First-principles data

With DFT-r2SCAN, we obtain for CoSe in P63/mmc (-3.6% strain along the [0001] axis, no transverse cell relaxation) a wavenumber of the lowest-lying optical phonon at the Brillouin zone centre (negative if imaginary) of 102.3 cm^-1.
With DFT-r2SCAN, we obtain for SiGe in Cm a wavenumber of the lowest-lying optical phonon at the Brillouin zone centre (negative if imaginary) of 97.22 cm^-1.
With DFT-PBE, we obtain for β-NaS in P63/mmc a wavenumber of the lowest-lying optical phonon at the Brillouin zone centre (negative if imaginary) of 66.79 cm^-1.
With DFT-PBEsol, we obtain for wurtzite BeSe in P63mc (+3% biaxial strain in the (0001) plane) a wavenumber of the lowest-lying optical phonon at the Brillouin zone centre (negative if imaginary) of 95.10 cm^-1 and a mean high-frequency relative permittivity of 6.061. In the lab, unstrained BeSe (F-43m) shows an electronic permittivity of 6.1.
With SevenNet-0+D3(BJ) (machine-learned potential), we obtain for YAlO3 in Imma a wavenumber of the lowest-lying optical phonon at the Brillouin zone centre (negative if imaginary) of 110.4 cm^-1.
Calculations on ZrTiS4 in P-3m1 with SevenNet-0+D3(BJ) (machine-learned potential) yield a wavenumber of the lowest-lying optical phonon at the Brillouin zone centre (negative if imaginary) of 35.85 cm^-1.
Calculations on ordered In0.5Ga0.5P0.5As0.5 in R3m (under uniaxial strain of +0.75% in the [0001] direction) with GFN1-xTB (tight binding) yield a wavenumber of the lowest-lying optical phonon at the Brillouin zone centre (negative if imaginary) of 36.00 cm^-1.
With DFT-PBEsol, we obtain for Zn2SSe in R3m a wavenumber of the lowest-lying optical phonon at the Brillouin zone centre (negative if imaginary) of 60.82 cm^-1 and a mean high-frequency relative permittivity of 6.725.
Calculations on BaAl2HfO6 in R3 with PET-OMat-S (machine-learned potential) yield a wavenumber of the lowest-lying optical phonon at the Brillouin zone centre (negative if imaginary) of 150.9 cm^-1.
Calculations on a sheet of CdZnCl4 with MACE-MPA-0 (machine-learned potential) yield a wavenumber of the lowest-lying optical phonon at the Brillouin zone centre (negative if imaginary) of 49.36 cm^-1.
With DFT-PBEsol, we obtain for NiSi in Pmmn (under uniaxial strain of -2.4% in the [010] direction) a wavenumber of the lowest-lying optical phonon at the Brillouin zone centre (negative if imaginary) of 186.8 cm^-1.
With PET-OMat-S (machine-learned potential), we obtain for ordered Mg0.2Cd0.4Zn0.4S in R3m a wavenumber of the lowest-lying optical phonon at the Brillouin zone centre (negative if imaginary) of 35.81 cm^-1.
Calculations on a sheet of GeSb2S2Te2 (strained -0.8% along both in-plane axes) with rVV10 yield a wavenumber of the lowest-lying optical phonon at the Brillouin zone centre (negative if imaginary) of 31.97 cm^-1.
Calculations on L21 Ni2FeSi with DFT-r2SCAN yield a wavenumber of the lowest-lying optical phonon at the Brillouin zone centre (negative if imaginary) of 162.5 cm^-1.
Calculations on VZrCN in P3m1 with SevenNet-0 (machine-learned potential) yield a wavenumber of the lowest-lying optical phonon at the Brillouin zone centre (negative if imaginary) of 98.45 cm^-1.
Calculations on Ga2AlAsSb2 in P3m1 with DFT-PBEsol yield a wavenumber of the lowest-lying optical phonon at the Brillouin zone centre (negative if imaginary) of 40.42 cm^-1.
With DFT-PBE, we obtain for natrite (Na2CO3) (remark: doubtful) a wavenumber of the lowest-lying optical phonon at the Brillouin zone centre (negative if imaginary) of -81.83 cm^-1.
With rigid-ion Morse (force field), we obtain for cassiterite (SnO2) (+1.5% strain along the [001] axis, no transverse cell relaxation) a wavenumber of the lowest-lying optical phonon at the Brillouin zone centre (negative if imaginary) of 169.8 cm^-1.
Calculations on PtZrP2 in P4/nmm with DFT-PBEsol yield a wavenumber of the lowest-lying optical phonon at the Brillouin zone centre (negative if imaginary) of -85.03 cm^-1.
With DFT-PBEsol, we obtain for TaNb in Cmmm (+1.5% shear strain between [010] and [001]) a wavenumber of the lowest-lying optical phonon at the Brillouin zone centre (negative if imaginary) of 116.4 cm^-1.
With DFT-PBEsol, we obtain for half-Heusler MnPtSb a wavenumber of the lowest-lying optical phonon at the Brillouin zone centre (negative if imaginary) of 170.8 cm^-1.
With DFT-PBE, we obtain for ordered Sn0.5Si0.5O2 in Cmmm (under uniaxial strain of -1% in the [001] direction) a wavenumber of the lowest-lying optical phonon at the Brillouin zone centre (negative if imaginary) of 138.6 cm^-1 and a mean high-frequency relative permittivity of 4.125.
Calculations on Li5AuCl6 in C2/m with PET-MAD-S 1.6 (machine-learned potential) yield a wavenumber of the lowest-lying optical phonon at the Brillouin zone centre (negative if imaginary) of -111.5 cm^-1.
With DFT-PBE, we obtain for Ta2O5 in Cmmm (-2% uniaxial strain along [010]) a wavenumber of the lowest-lying optical phonon at the Brillouin zone centre (negative if imaginary) of -43.30 cm^-1, a mean high-frequency relative permittivity of 5.475 and a directionally averaged long-wavelength refractive index of 2.340. Measurements on unstrained Ta2O5 (phase not stated) find an electronic permittivity of 4.84 (refractive index squared) and a refractive index of 2.24 (single crystal, at 514.5 nm).
With PET-OMat-S (machine-learned potential), we obtain for Ni4GeSi3 in R3 a wavenumber of the lowest-lying optical phonon at the Brillouin zone centre (negative if imaginary) of 105.1 cm^-1.
With DFT-PBEsol, we obtain for VN in P63/mmc (ε_biax = +1% in the (0001) plane) a wavenumber of the lowest-lying optical phonon at the Brillouin zone centre (negative if imaginary) of 246.3 cm^-1.
With PET-OMat-S (machine-learned potential), we obtain for CsZnBr3 in P63/mmc a wavenumber of the lowest-lying optical phonon at the Brillouin zone centre (negative if imaginary) of 25.01 cm^-1.
Calculations on InBeAs in P63/mmc with PET-MAD-S 1.6 (machine-learned potential) yield a wavenumber of the lowest-lying optical phonon at the Brillouin zone centre (negative if imaginary) of -28.84 cm^-1.
Calculations on GeSi3 in R3m with GFN1-xTB (tight binding) yield a wavenumber of the lowest-lying optical phonon at the Brillouin zone centre (negative if imaginary) of 79.58 cm^-1.
Calculations on CuAlC2O6 in R-3 (ε_biax = -1.5% in the (0001) plane) with DFT-PBEsol yield a wavenumber of the lowest-lying optical phonon at the Brillouin zone centre (negative if imaginary) of 104.4 cm^-1.
Calculations on PtIn2 in Fm-3m with DFT (LDA) yield a wavenumber of the lowest-lying optical phonon at the Brillouin zone centre (negative if imaginary) of 142.6 cm^-1.
Calculations on Ni2AuSn in Fm-3m with DFT-PBEsol yield a wavenumber of the lowest-lying optical phonon at the Brillouin zone centre (negative if imaginary) of 134.8 cm^-1.